First-principles data

* CoWP [Pnma], +1.5% shear strain between [100] and [010]: r2SCAN+rVV10 (remark: doubtful: the average over energy may be far from the value at the Fermi level itself, and can even change the other way) D(E) averaged from about 0.4 eV below to about 0.4 eV above EF 0.583 states/eV per atom
* Pt4Au3Ag2Sn3 [P-3m1, trigonal]: PBEsol computed VBM–CBM gap 0.00 eV
* Fe3CoNi3 [Cm, monoclinic]: PBEsol computed VBM–CBM gap 0.00 eV
* MgZn3O4 [Cm]: MACE-MPA-0 (machine-learned potential) ΔEf -1.87 eV per atom
* ZnCdSeTe [Pmm2, orthorhombic], -2% axial strain in the [010] direction: Stillinger-Weber (force field) energy difference ΔE with respect to the unstrained lattice 2.263 meV per atom, uniaxial stress (tension positive) -1.312 GPa
* Mg3Se2Te [P3m1]: PBEsol crystal density 3.493 g/cm³, mean nearest-neighbour (NN) spacing 2.604 Å, a 4.332 Å, unit-cell parameter c 20.98 Å, ⟨dNN⟩ (Mg site, 4-fold coordination) 2.646 Å
* Al2CS [R3m, rhombohedral], -1% axial strain in the [11-20] direction: PBE minimum optical phonon frequency ω_min at the Γ point (imaginary modes negative) 147.8 1/cm
* diamond cubic elemental silicon [Fd-3m, cubic]: r2SCAN incompressibility 98 GPa; vs experimental value: bulk modulus 100 GPa (single crystal, 298 K, from single-crystal elastic constants)
* HfMoCSi [R3m, rhombohedral]: PET-OMat-S (machine-learned potential) polycrystalline shear modulus in the Voigt-Reuss-Hill approximation 40.27 GPa, VRH-averaged elastic modulus E 112.3 GPa, C11 249.0 GPa, C12 126.9 GPa, C13 149.1 GPa, C33 258.7 GPa
* Li3CuF6 [Pna21]: PBE a 9.723 Å, lattice parameter b 8.453 Å, unit-cell parameter c 5.019 Å, crystal density 3.194 g/cm³, mean nearest-neighbour (NN) spacing 1.920 Å, minimum nearest-neighbour distance for Cu 1.912 Å
* ScY2AlO6 [R3, rhombohedral]: MACE-MPA-0 (machine-learned potential) incompressibility 163 GPa
* HfSn2SiO8 [P3m1, trigonal]: PBEsol mh* (harmonic average over directions) 3.277 m0
* CaLu2Ni2In7 [R-3m]: PBE ΔEf -0.22 eV per atom
* LiAgCl2 [R-3m, rhombohedral]: PBE+D3 (remark: doubtful) mh* (harmonic average over directions) 2.248 m0
* BaSrO2 [R-3m, rhombohedral], (0001)-plane biaxial strain: -3%: HSEsol computed min. direct gap 3.842 eV
* MnFe2Al [I4/mmm], +1.5% biaxial strain in the (100) plane: r2SCAN (remark: doubtful) V/N 12.1 Å3/atom
* R8 germanium, (0001)-plane biaxial strain: +2%: GFN1-xTB (tight binding) V/N 23.0 Å3/atom; vs experimental value: unstrained Ge (Fd-3m): volume 22.64 Å³/atom (298 K, diffraction)
* GeSi7C8 [R3m, rhombohedral]: GFN1-xTB (tight binding) average electron effective mass 0.58 m0
* rubidium fluorosulfite (RbSO2F) [P2_1/m, monoclinic], (001) in-plane biaxial strain of +2%, no out-of-plane cell relaxation: PBEsol+D3 (remark: doubtful) average electron effective mass 2.03 m0
* Mg5ZnS6 [C2/m, monoclinic], -1% axial strain in the [100] direction: WC average electron effective mass 0.36 m0
* B2 NiMn [Pm-3m]: MEAM (force field) V/N 11.7 Å3/atom; vs experimental value: volume 13.23 Å³/atom (diffraction)
* GaLuO3 [C2/m, monoclinic]: PBEsol average electron effective mass 0.34 m0
* ZrGeO4 [Pmn21], -1.5% biaxial strain in the (100) plane: rigid-ion Morse (force field) energy difference ΔE with respect to the unstrained lattice 7.550 meV per atom, ⟨σ∥⟩ (tension positive) -7.418 GPa
* CuGaCl4 [Cmmm, orthorhombic], external pressure of 6 GPa: PBEsol+D3 (remark: doubtful) average electron effective mass 0.33 m0